GGA-PBEsol predicts that AlCu (P6_3/mmc) has a bulk elastic modulus of 121 GPa.

EAM (force field) predicts that PdPt3 (Pm-3m) has a bulk elastic modulus of 284 GPa.

GGA-PBEsol predicts that Mo2TaW (F-43m) has a bulk elastic modulus of 274 GPa.

Experimentally, Na (Im-3m) has a bulk modulus of 6.8 GPa (isothermal). GGA-PBEsol predicts that sodium (Im-3m) has a bulk elastic modulus of 8 GPa.

GGA-PBEsol gives NaSe2Y (R-3m) a bulk elastic modulus of 41 GPa.

GGA-PBEsol gives KCaF3 (Pm-3m) a bulk elastic modulus of 53 GPa.

GGA-PBEsol gives AgCu2Ir (P3m1) a bulk elastic modulus of 195 GPa.

PET-OMAD-S (machine-learned potential) gives D0c AlPt3 a bulk elastic modulus of 230 GPa.

PET-OMat-S (machine-learned potential) predicts that CMo2N2Zr (P3m1) has a bulk elastic modulus of 276 GPa.

GGA-PBEsol predicts that N3NbTa2 (P-6m2) has a bulk elastic modulus of 356 GPa.

GGA-PBEsol predicts that Bi2BrLuO4 (P4/mmm) has a bulk elastic modulus of 77 GPa.

When TiB2 (P6/mmm) at ambient pressure is measured, the bulk modulus is 246 GPa (ceramic, average over several tests, plate impact tests). PET-OMAD-S (machine-learned potential) gives AlB2-type titanium diboride (at 7.5 GPa) a bulk elastic modulus of 271 GPa.

PET-OMAD-S (machine-learned potential) predicts that CuAu-ordered AsGa2P has a bulk elastic modulus of 71 GPa.

r²SCAN predicts that AuRu (P-6m2) has a bulk elastic modulus of 229 GPa.

As measured, Al2Cu (I4/mcm) at ambient pressure has a bulk modulus of 113.4 GPa (4.2 K, ultrasonic pulse-echo). GGA-PBEsol predicts that theta-Al2Cu (at 1.5 GPa) has a bulk elastic modulus of 115 GPa.

r²SCAN predicts that TaWCo6 (P-6m2) has a bulk elastic modulus of 293 GPa.

PET-OMAD-S (machine-learned potential) gives γ-MoC (P-6m2) a bulk elastic modulus of 324 GPa.

GGA-PBEsol gives GeNa2Zn (F-43m) a bulk elastic modulus of 35 GPa.

r²SCAN predicts that N4Nb3Zr (P-6m2) has a bulk elastic modulus of 311 GPa.

GGA-PBEsol gives GeMoTi (P3m1) a bulk elastic modulus of 156 GPa.

MACE-MPA-0 (machine-learned potential) predicts that delta-TiCu (P4/mmm) has a bulk elastic modulus of 114 GPa.

GGA-PBEsol gives TiWGe2 (P4mm) a bulk elastic modulus of 173 GPa.

Experiment gives NiS (P63/mmc) a bulk modulus of 156 GPa (NiAs type, isothermal, powder XRD). GGA-PBEsol gives α-NiS (P63/mmc) a bulk elastic modulus of 160 GPa.

GGA-PBE predicts that Al2Ga2Sr (P-3m1) has a bulk elastic modulus of 43 GPa.